[an estimate of Ce³⁺'s light (r²SCAN+U ΔSCF and a learned potential's force constants, scaled to measurement)] rhombohedral Sr4CaO5 [R-3m]: estimated photon energy of 5d → 4f emission from trivalent cerium = 1.91 eV
[an estimate of Ce³⁺'s light (r²SCAN+U ΔSCF and a learned potential's force constants, scaled to measurement)] tetragonal La2MgO2Se2 [P-4m2]: estimated photon energy of 5d → 4f emission from trivalent cerium = 2.47 eV
[an estimate of Ce³⁺'s light (PBEsol ΔSCF and a learned potential's force constants, scaled to measurement)] Ba2SiO4 [Pnma]: estimated photon energy of 5d → 4f emission from trivalent cerium = 2.22 eV
[an estimate of Ce³⁺'s light (r²SCAN+U ΔSCF and a learned potential's force constants, scaled to measurement)] trigonal Li2BaTe2 [P-3m1]: estimated photon energy of 5d → 4f emission from trivalent cerium = 2.71 eV
[an estimate of Ce³⁺'s light (PBEsol ΔSCF and a learned potential's force constants, scaled to measurement)] orthorhombic TlSrVO4 [P212121]: estimated photon energy of 5d → 4f emission from trivalent cerium = 2.58 eV
[an estimate of Ce³⁺'s light (PBEsol ΔSCF and a learned potential's force constants, scaled to measurement)] zircon-type LuPO4 [I41/amd]: estimated photon energy of 5d → 4f emission from trivalent cerium = 3.76 eV
[an estimate of Ce³⁺'s light (r²SCAN+U ΔSCF and a learned potential's force constants, scaled to measurement)] rhombohedral BaSiF6 [R-3m]: estimated photon energy of 5d → 4f emission from trivalent cerium = 5.15 eV
[an estimate of Ce³⁺'s light (r²SCAN+U ΔSCF and a learned potential's force constants, scaled to measurement)] B1 CaS: estimated photon energy of 5d → 4f emission from trivalent cerium = 2.36 eV
[an estimate of Ce³⁺'s light (PBEsol ΔSCF and a learned potential's force constants, scaled to measurement)] β-Sr2SiO4: estimated photon energy of 5d → 4f emission from trivalent cerium = 2.96 eV
[an estimate of Ce³⁺'s light (PBEsol ΔSCF and a learned potential's force constants, scaled to measurement)] tetragonal CaWO4 [I41/a]: estimated photon energy of 5d → 4f emission from trivalent cerium = 2.93 eV
[an estimate of Ce³⁺'s light (r²SCAN+U ΔSCF and a learned potential's force constants, scaled to measurement)] triclinic Sr8Ga16S31 [P1]: estimated photon energy of 5d → 4f emission from trivalent cerium = 2.45 eV
[an estimate of Ce³⁺'s light (r²SCAN+U ΔSCF and a learned potential's force constants, scaled to measurement)] Sr3Ga2O6 [R-3], site: Sr2 (remark: in a strongly distorted host): estimated photon energy of 5d → 4f emission from trivalent cerium = 2.72 eV
[an estimate of Ce³⁺'s light (r²SCAN+U ΔSCF and a learned potential's force constants, scaled to measurement)] orthorhombic SrAl2S4 [Cccm]: estimated photon energy of 5d → 4f emission from trivalent cerium = 3.13 eV
[an estimate of Ce³⁺'s light (PBEsol ΔSCF and a learned potential's force constants, scaled to measurement)] barium tetragermanate-type BaSi4O9 [P321]: estimated photon energy of 5d → 4f emission from trivalent cerium = 3.90 eV
[an estimate of Ce³⁺'s light (r²SCAN+U ΔSCF and a learned potential's force constants, scaled to measurement)] gadolinium aluminum garnet (Gd3Al5O12): estimated photon energy of 5d → 4f emission from trivalent cerium = 2.19 eV
[an estimate of Ce³⁺'s light (r²SCAN+U ΔSCF and a learned potential's force constants, scaled to measurement)] monoclinic CaGe(PO4)2 [C2/c]: estimated photon energy of 5d → 4f emission from trivalent cerium = 3.85 eV
[an estimate of Ce³⁺'s light (r²SCAN+U ΔSCF and a learned potential's force constants, scaled to measurement)] monoclinic Lu2Zr2O7 [C2/m]: estimated photon energy of 5d → 4f emission from trivalent cerium = 3.10 eV
[an estimate of Ce³⁺'s light (r²SCAN+U ΔSCF and a learned potential's force constants, scaled to measurement)] cubic Ca3PI3 [I4132]: estimated photon energy of 5d → 4f emission from trivalent cerium = 2.41 eV
[an estimate of Ce³⁺'s light (r²SCAN+U ΔSCF and a learned potential's force constants, scaled to measurement)] monoclinic BaSeO3 [P21/m]: estimated photon energy of 5d → 4f emission from trivalent cerium = 3.52 eV
[an estimate of Ce³⁺'s light (r²SCAN+U ΔSCF and a learned potential's force constants, scaled to measurement)] alpha-CaZn2(PO4)2: estimated photon energy of 5d → 4f emission from trivalent cerium = 3.66 eV
[an estimate of Ce³⁺'s light (r²SCAN+U ΔSCF and a learned potential's force constants, scaled to measurement)] monoclinic BaSi(PO4)2 [C2/m]: estimated photon energy of 5d → 4f emission from trivalent cerium = 3.99 eV
[an estimate of Ce³⁺'s light (PBEsol ΔSCF and a learned potential's force constants, scaled to measurement)] La2Mo3O12 [C2/c]: estimated photon energy of 5d → 4f emission from trivalent cerium = 2.68 eV
[an estimate of Ce³⁺'s light (PBEsol ΔSCF and a learned potential's force constants, scaled to measurement)] cubic YSc3O6 [Ia-3]: estimated photon energy of 5d → 4f emission from trivalent cerium = 2.13 eV
[an estimate of Ce³⁺'s light (r²SCAN+U ΔSCF and a learned potential's force constants, scaled to measurement)] rhombohedral KNa2GdI6 [R3]: estimated photon energy of 5d → 4f emission from trivalent cerium = 3.11 eV
[an estimate of Ce³⁺'s light (PBEsol ΔSCF and a learned potential's force constants, scaled to measurement)] monoclinic BaSe2O5 [P21/c]: estimated photon energy of 5d → 4f emission from trivalent cerium = 3.38 eV
[an estimate of Ce³⁺'s light (r²SCAN+U ΔSCF and a learned potential's force constants, scaled to measurement)] rhombohedral Li3GdI3Br3 [R3]: estimated photon energy of 5d → 4f emission from trivalent cerium = 3.19 eV
[an estimate of Ce³⁺'s light (r²SCAN+U ΔSCF and a learned potential's force constants, scaled to measurement)] orthorhombic Y3GaO6 [Cmc21]: estimated photon energy of 5d → 4f emission from trivalent cerium = 2.58 eV
[an estimate of Ce³⁺'s light (r²SCAN+U ΔSCF and a learned potential's force constants, scaled to measurement)] monoclinic Rb2Ba3I8 [C2/m]: estimated photon energy of 5d → 4f emission from trivalent cerium = 3.06 eV
[an estimate of Ce³⁺'s light (r²SCAN+U ΔSCF and a learned potential's force constants, scaled to measurement)] Li3LuCl6 [C2]: estimated photon energy of 5d → 4f emission from trivalent cerium = 3.47 eV
[an estimate of Ce³⁺'s light (r²SCAN+U ΔSCF and a learned potential's force constants, scaled to measurement)] cubic LiSr4B3N6 [Im-3m]: estimated photon energy of 5d → 4f emission from trivalent cerium = 2.40 eV
[an estimate of Ce³⁺'s light (r²SCAN+U ΔSCF and a learned potential's force constants, scaled to measurement)] monoclinic Sr2La2O5 [Cc]: estimated photon energy of 5d → 4f emission from trivalent cerium = 2.38 eV
[an estimate of Ce³⁺'s light (r²SCAN+U ΔSCF and a learned potential's force constants, scaled to measurement)] orthorhombic LiGdO2 [Pnma]: estimated photon energy of 5d → 4f emission from trivalent cerium = 2.42 eV